First-principles data

scandium indium aluminum nitride (ScIn₃AlN₅) in R3m, uniaxial [11̄00] strain of +2%
functional: DFT-PBEsol
average volume per atom: 14.3 Å^3/atom

WC-type zirconium monotelluride
functional: SevenNet-0 (machine-learned potential)
average volume per atom: 24.3 Å^3/atom
measured: volume 23.68 Å³/atom (diffraction)

Sn2C in Fm-3m
functional: PBEsol+SOC
average volume per atom: 20.4 Å^3/atom

niobium vanadium nitride (NbVN) in P4/nmm
functional: DFT-r2SCAN
average volume per atom: 11.6 Å^3/atom